DFT results

Calculations on Cl1 Li4 P1 in R-3m, no. 166 with DFT-PBEsol yield a theoretical direct band gap of 0.619 eV. With SevenNet-l3i5 (machine-learned potential), we obtain for WMoO6 in P4/nmm (+1% biaxial strain in the (001) plane) a strain energy E_s of 3.547 meV/atom and a mean in-plane stress (negative in compression) of 3.919 GPa. Calculations on ordered InP0.4As0.6 in Imm2, no. 44 ((010)-plane biaxial strain: +2%, cell clamped out of plane) with DFT-PBE yield a strain energy E_s of 8.437 meV/atom and a mean in-plane stress (negative in compression) of 2.281 GPa. Calculations on Al2 Hf1 O6 Sr1 in Imm2, no. 44 with DFT-PBEsol yield a mean atomic volume of 10.3 A^3/atom. Experiment gives unstrained CuI (zinc blende (gamma), F-43m) a highest zone-centre phonon of 133.3 cm⁻¹ (single crystal, 10 K, first-order Raman scattering). With DFT-PBE, we obtain for wurtzite CuI ([0001] axis strained uniaxially by +3%) (remark: without LO-TO splitting) a highest phonon wavenumber at q = 0 (without LO–TO splitting) of 124 cm-1. Calculations on Al5 In1 Sb6 in C222, no. 21 (uniaxially strained by +3.6% along [100], zero transverse strain) with PET-OMat-S (machine-learned potential) yield a strain energy E_s of 8.556 meV/atom and a uniaxial stress (tension positive) of 2.416 GPa. Calculations on ordered Ba0.5Sr0.5ZrO3 in Amm2, no. 38 with DFT (LDA) yield a m_h* (harmonic average over directions) of 1.246 mₑ. Calculations on Ag3 Ga1 O3 in R32, no. 155 with DFT-PBEsol yield a DOS within ~0.2 eV of E_F of 0.589 states/eV per atom. Calculations on ZrTiSi2 in Pmn21 (-1.5% uniaxial strain along [010]) with DFT-r2SCAN yield a cell length a of 3.736 Å, a b-axis lattice constant of 6.653 Å, a c of 5.185 Å, a density of 5.031 g/cc, a ⟨d_NN⟩ of 2.535 Å and a minimum distance from Ti to its nearest neighbors of 2.575 Å. Calculations on Fe2 Ni3 Pd2 Ru1 in Pmm2, no. 25 with DFT (LDA) yield a magnetic moment of 1.05 μB per atom. With r2SCAN+rVV10, we obtain for SnWSe5 in Pmn21 (at 2.5 GPa) a DOS within ~0.4 eV of E_F of 0.497 states/eV per atom. Calculations on GeSi3O8 in C2/m with PET-OMAD-S+D3(BJ) (machine-learned potential) yield a mean atomic volume of 8.1 A^3/atom. Calculations on Eu1 Ge2 in P6/mmm, no. 191 (ε_biax = +2% in the (0001) plane) with DFT (LDA) (remark: doubtful) yield a DOS within ~0.2 eV of E_F of 0.820 states/eV per atom and a spin polarization near E_F of 51.76 %. With DFT-r2SCAN, we obtain for Mg3Zn3Al4N8 in C2 an electron effective mass m* of 0.24 mₑ. With DFT-PBEsol, we obtain for a nanosheet of Pb1 Se1 an ionization potential of 4.42 eV. Calculations on Hg2 S2 Sn1 Te1 in Imm2, no. 44 with LAK yield a theoretical bandgap energy of 0.00 eV. Calculations on Mg8S4Se3Te in P3m1 with DFT-PBE yield an electron effective mass m* of 0.23 mₑ. Calculations on Al1 As3 Ga2 in Imm2, no. 44 (ε_biax = -1% in the (001) plane) with DFT-PBEsol yield a m_h* (harmonic average over directions) of 0.132 mₑ, a strain energy E_s of 1.730 meV/atom and a mean in-plane stress (negative in compression) of -1.162 GPa. With DFT (LDA), we obtain for Hf1 S6 Sn1 Ta1 in P3m1, no. 156 (at 1 GPa) a theoretical bandgap energy of 0.00 eV. Calculations on NiAs-type CrTe in P63/mmc, no. 194 (AFM, alternating (0001) planes) with DFT-PBEsol (remark: doubtful) yield a DOS within ~0.4 eV of E_F of 0.972 states/eV per atom. With DFT-PBEsol, we obtain for ordered MnZr0.5Ti0.5O3 in R3, no. 146 ((0001)-plane biaxial strain: +3.6%, cell clamped out of plane) (remark: not the ground state) a ⟨d_NN⟩ of 2.017 Å, a minimum distance from Ti to its nearest neighbors of 1.914 Å and a longest Ti–neighbour distance in the first coordination sphere of 2.122 Å. Calculations on Nb3 Si4 Zr1 in Pm, no. 6 with DFT (LDA) yield a DOS within ~0.2 eV of E_F of 0.567 states/eV per atom. Calculations on Pb6 Se1 Te5 in P2/m, no. 10 with DFT-PBEsol yield a cell length a of 7.820 Å, a b-axis lattice constant of 4.517 Å, a c of 11.06 Å, a density of 8.331 g/cc, a ⟨d_NN⟩ of 3.161 Å and a β (conventional cell) of 90.01 °. With DFT-r2SCAN, we obtain for Ge1 Mn1 Rh1 in P-62m, no. 189 a magnetic moment of 1.34 μB per atom.